First-principles data

PET-OMat-S (machine-learned potential) run on Al₃In₂As₃Sb₂ (R3m) (remark: without LO-TO splitting) finished: highest-frequency Γ mode without LO–TO splitting = 334 cm^-1
r2SCAN run on InB₃N₄ (P-43m), at 12 GPa finished: mean atomic volume = 7.8 Å³/atom
BLYP run on CoMn₂CrTa₂ (C2/m) finished: average DOS within approximately ±0.2 eV of the Fermi level = 1.296 states/eV per atom
PBEsol run on Ni6In5Sn (R32), +0.75% shear strain between [0001] and [1-100] finished: lowest optical-branch frequency at the BZ center (negative for an imaginary mode) = 65.22 cm^-1
PET-OMat-S (machine-learned potential) run on Cu₂Pt₃ (R-3m), at 12 GPa (remark: without LO-TO splitting) finished: highest-frequency Γ mode without LO–TO splitting = 267 cm^-1
HSE06 run on Cd₂Si₂PSb₂As (C2) finished: density = 4.990 g/cm3, mean NN distance = 2.451 angstrom, unit cell dimension a = 12.80 angstrom, unit cell dimension b = 6.159 angstrom, cell parameter along the c axis = 5.988 angstrom, ∠(a, c) of the conventional cell = 117.3 °
r2SCAN run on Cd₃MgS₂TeSe (Cm) finished: density = 4.713 g/cm3, mean NN distance = 2.561 angstrom, unit cell dimension a = 8.602 angstrom, unit cell dimension b = 8.576 angstrom, cell parameter along the c axis = 7.400 angstrom, ∠(a, c) of the conventional cell = 125.3 °
r2SCAN run on In4Al3P6As (Cm) (remark: without LO-TO splitting) finished: highest-frequency Γ mode without LO–TO splitting = 436 cm^-1
r²SCAN-L run on TiIrCu4 (F-43m) finished: calculated energy gap = 0.00 eV
vdW-DF3-opt2 run on Cs2KRbAu4Se4 (Imm2) (remark: doubtful: it includes the strain energy of another functional's geometry) finished: formation energy from the elements = -0.72 eV atom⁻¹
optB88-vdW run on Co₃Ba₂S₅ (Cmmm) (remark: not the ground state; doubtful) finished: net magnetic moment μ = 0.60 μB per atom
PBEsol run on AgZnGaS3 (Cm) finished: mean atomic volume = 20.4 Å³/atom
DD-r²SCANH run on Ag₃SeF (R3), fixed Ag₃SF cell finished: calculated minimum vertical band gap = 1.872 eV
HSE06 run on GaAgSe₂O₈ (C2/m) finished: electron band mass = 0.41 m0
HSE06 run on BSi₂As (I-42d), +1.5% (001) biaxial strain finished: calculated minimum vertical band gap = 0.605 eV, strain-induced change in total energy = 5.268 meV atom⁻¹, mean in-plane stress σ∥ (positive = tensile) = 3.412 GPa
r2SCAN run on Ta₂V (P-3m1) finished: average DOS within approximately ±0.2 eV of the Fermi level = 1.460 states/eV per atom, mean Fermi velocity ⟨vF⟩ = 3.333 10⁵ m/s, Drude plasma energy ħω_p averaged over directions = 6.388 eV, ab-plane unscreened plasma frequency = 6.172 eV, c-axis unscreened plasma energy = 6.799 eV, direction-averaged ρλ = 5.623 10⁻¹⁶ Ω m²
r2SCAN run on AuTi₂B₂ (Cmmm) (remark: without LO-TO splitting) finished: highest-frequency Γ mode without LO–TO splitting = 837 cm^-1
r²SCAN+rVV10 run on CdSb₂ (Pna2₁) (remark: doubtful: it includes the strain energy of another functional's geometry) finished: formation energy from the elements = -0.01 eV atom⁻¹
optB86b-vdW run on VMg₂N₃ (C2/c) finished: hole conductivity effective mass (directional harmonic mean) = 0.491 m0
RPA@r²SCAN run on CdO (F-43m) finished: formation energy from the elements = -1.16 eV atom⁻¹; vs lab value: CdO (cubic, Fm-3m): formation enthalpy -60.86 kcal/mol (298 K)
r²SCAN+D3(BJ) run on Al2SSe2 (Imm2) finished: formation energy from the elements = -1.09 eV atom⁻¹
DD-r²SCANH+SOC run on InLiCs₂Cl₆ (P-3m1), +1.5% uniaxial strain parallel to [1-100] finished: calculated minimum vertical band gap = 7.173 eV
HSE06 run on WNbCSn (P-6m2) finished: average DOS within approximately ±0.2 eV of the Fermi level = 0.515 states/eV per atom
PBEsol run on NiCuMoTi₃ (I4/mmm), +2% (110) biaxial strain finished: average DOS within approximately ±0.4 eV of the Fermi level = 1.117 states/eV per atom, strain-induced change in total energy = 6.264 meV atom⁻¹, mean in-plane stress σ∥ (positive = tensile) = 3.514 GPa
PBEsol run on Cu₂Sn₃Al (Fmm2), -2.4% uniaxial strain parallel to [010] finished: lowest optical-branch frequency at the BZ center (negative for an imaginary mode) = 76.15 cm^-1
HSE06 run on In₂Pt₄CdMgBa₂ (C222) finished: incompressibility = 75 GPa
vdW-DF-C09 run on SnHfS₄ (P3m1), +1.5% (0001) biaxial strain, out-of-plane dimension fixed finished: calculated energy gap = 0.89 eV
r2SCAN run on HfTiNbN3 (I4mm), at 3 GPa finished: average DOS within approximately ±0.2 eV of the Fermi level = 0.314 states/eV per atom
PBE0 run on MgGeN₂ (P3m1), -3% uniaxial strain parallel to [0001] finished: calculated energy gap = 2.17 eV; vs lab value: MgGeN2 (Pna21): band gap 4.28 eV (film, optical transmittance)
BEEF-vdW run on GaInZn₄O₇ (P6₃/mmc), +2.4% (0001) biaxial strain finished: strain-induced change in total energy = 9.850 meV atom⁻¹, mean in-plane stress σ∥ (positive = tensile) = 5.256 GPa
r2SCAN run on In2Ga2NSb3 (P3m1), on the lattice of In2Al2NSb3 finished: lowest optical-branch frequency at the BZ center (negative for an imaginary mode) = 29.82 cm^-1
optB88-vdW run on AuAgRb₂Te₂ (P-6m2), fixed K₂AgAuTe₂ cell finished: average DOS within approximately ±0.2 eV of the Fermi level = 0.034 states/eV per atom